Formula	Space group	Case	Functional	Remark	Result	measured
ordered Ta0.5Nb0.5P	Pmma, #51	-	GGA-PBE	-	formation enthalpy -0.58 eV atom⁻¹	-
thallium thiogallate	I4/mcm, #140	-	r²SCAN	-	formation enthalpy -0.74 eV atom⁻¹	-
CuAu-ordered GaAs0.5Sb0.5	-	-2.4% biaxial strain parallel to (001)	r²SCAN	-	V/N 25.0 Å3/atom	-
MnFeNi2	I-4m2, #119	+1.2% biaxial strain parallel to (001)	MEAM (force field)	not the ground state	elastic strain energy 2.082 meV atom⁻¹; mean in-plane stress σ∥ (positive = tensile) 2.320 GPa	-
ordered W0.5Mo0.5S0.25Se1.75	Pm, #6	biaxially strained by +4.5% in the (001) plane, cell otherwise fixed	HSE06@PBE	-	calculated band-gap energy 0.92 eV	-
CuAlO2	Pna21	+3% biaxial strain in the (010) plane	GGA-PBEsol	-	cell length a 5.366 Å; b-axis length 6.133 Å; c lattice constant 5.455 Å; calculated density 4.533 g/cc; average distance from each atom to its closest neighbor 1.831 Å; shortest Al–neighbor distance in the first coordination shell 1.781 Å	unstrained CuAlO2 (rhombohedral, R-3m): density 5.104 g/cm³ (X-ray)
potassium magnesium hydride	Pm-3m, #221	biaxially strained by +1.5% in the (001) plane, cell otherwise fixed	PBE+D3	-	lowest optical phonon frequency at Γ (imaginary shown as negative) 176.8 cm⁻¹	-
SrCdO2	R-3m, #166	-	SevenNet-l3i5 (machine-learned potential)	without LO-TO splitting	maximum zone-center phonon frequency (no LO-TO splitting) 411 cm⁻¹	-
CaTiO2Se	Pmm2, #25	-	LDA	-	V/N 15.2 Å3/atom	-
h-BN	P63/mmc	at 4 GPa	rev-vdW-DF2	without LO-TO splitting	maximum zone-center phonon frequency (no LO-TO splitting) 1368 cm⁻¹	BN (hexagonal layered (h-BN), P63/mmc) at ambient pressure: highest zone-centre phonon 1365 cm⁻¹ (powder, Raman spectroscopy)
ordered GeS0.5Se0.5	P4/mmm, #123	-	LDA	doubtful: it includes the strain energy of another functional's geometry	relative total energy (Amm2 phase taken as zero) -15.33 meV atom⁻¹	-
ordered Ge0.125Si0.875	R3m, #160	ε_[0001] = +3%, uniaxial	LAK	-	hole eff. mass (directional harmonic avg.) 0.224 m_e	-
famatinite-type Cu3SbSe4	-	-	GGA-PBEsol	-	cell length a 5.632 Å; c lattice constant 11.20 Å; calculated density 5.875 g/cc; average distance from each atom to its closest neighbor 2.407 Å; shortest Se–neighbor distance in the first coordination shell 2.376 Å; maximum first-shell Se–neighbour separation r_max 2.626 Å	a = 5.645 Å (famatinite), density 6 g/cm³ (298 K, pycnometric)
ordered Mg0.5Zn0.5O	Pmn21, #31	ε_[010] = -1%, uniaxial	revPBE+D3	-	V/N 12.4 Å3/atom	-
ordered Na0.5Li0.5NbO3	R3, #146	-1.2% biaxial strain parallel to (0001)	PET-OMat-S (machine-learned potential)	-	V/N 11.8 Å3/atom	-
wurtzite Si0.5Ge0.5	P63mc, #186	ε_[0001] = -2.4%, uniaxial	GGA-PBE	-	cell length a 3.966 Å; c lattice constant 6.370 Å; calculated density 3.856 g/cc; average distance from each atom to its closest neighbor 2.406 Å; shortest Si–neighbor distance in the first coordination shell 2.406 Å; maximum first-shell Si–neighbour separation r_max 2.418 Å	-